Calculated properties

InSbO3 in No. 160, at 6 GPa
functional: DFT (LDA)
volume per atom: 14 Å3/atom

Bi3SbTe4I4 in No. 156
functional: HSE06+D3(BJ)
volume per atom: 35 Å3/atom

Sr2AuN in No. 166
functional: PBEsol+D3(BJ)
volume per atom: 22 Å3/atom
measured: Sr2AuN (Cmcm): volume = 23.61 Å³/atom (diffraction)

KLiWO4 in No. 82
functional: DFT (PBEsol)
volume per atom: 17 Å3/atom

LaIrGaN in No. 129
functional: DFT (LDA)
volume per atom: 17 Å3/atom

AgIn2 in No. 194
functional: hybrid DFT (HSE06)
volume per atom: 23 Å3/atom
measured: AgIn2 (I4/mcm): volume = 22.17 Å³/atom (diffraction)

Ba2Au3Ga in No. 25
functional: HSE12
volume per atom: 29 Å3/atom

Sc3Ni2Zn in No. 123
functional: DFT (LDA)
volume per atom: 16 Å3/atom

Sc3Si5 in P-62m
functional: DFT (LDA)
volume per atom: 16 Å3/atom

LaY4Ag in P4/mmm
functional: HSEsol+SOC
volume per atom: 30 Å3/atom

beta-V2N in No. 162
functional: hybrid DFT (HSE06)
volume per atom: 10 Å3/atom

MgLaRu2Ge2 in No. 99
functional: hybrid DFT (HSE06)
volume per atom: 20 Å3/atom

kesterite Cu2ZnSnSe4, at 1.5 GPa
functional: PET-OMAD-S (machine-learned potential)
volume per atom: 22 Å3/atom
measured: Cu2ZnSnSe4 (I-42m) at ambient pressure: volume = 22.93 Å³/atom (diffraction)

InGaZnO4 in No. 160
functional: optB88-vdW
volume per atom: 12 Å3/atom

EuSi2 in P6/mmm
functional: DFT (r2SCAN)
remark: not the ground state
volume per atom: 20 Å3/atom
measured: volume = 21.24 Å³/atom (diffraction)

Hg2STe in No. 115, +3% biaxial strain in the (001) plane
functional: SOGGA11-X
volume per atom: 32 Å3/atom

LiGaO2 in I41/amd
functional: DFT (LDA)
volume per atom: 9 Å3/atom
measured: LiGaO2 (Pna21): volume = 10.75 Å³/atom (diffraction)

WIr5 in No. 65
functional: hybrid DFT (HSE06)
volume per atom: 14 Å3/atom

Sr6ZrO8 in No. 225, +3% uniaxial strain along [111]
functional: rigid-ion Morse (force field)
volume per atom: 18 Å3/atom

SrMgZn3 in No. 119
functional: PET-MAD-S 1.6 (machine-learned potential)
volume per atom: 22 Å3/atom

Pd7Li in Fm-3m
functional: DFT (LDA)
volume per atom: 14 Å3/atom

Ru2Ir in No. 194
functional: OFR2
volume per atom: 14 Å3/atom

CaSnO3 in R-3, -1% uniaxial strain along [11-20]
functional: rigid-ion Morse (force field)
volume per atom: 13 Å3/atom
measured: unstrained CaSnO3 (R-3): volume = 13.29 Å³/atom (diffraction)

In2AlN3 in No. 164
functional: PET-MAD-S 1.6 (machine-learned potential)
volume per atom: 11 Å3/atom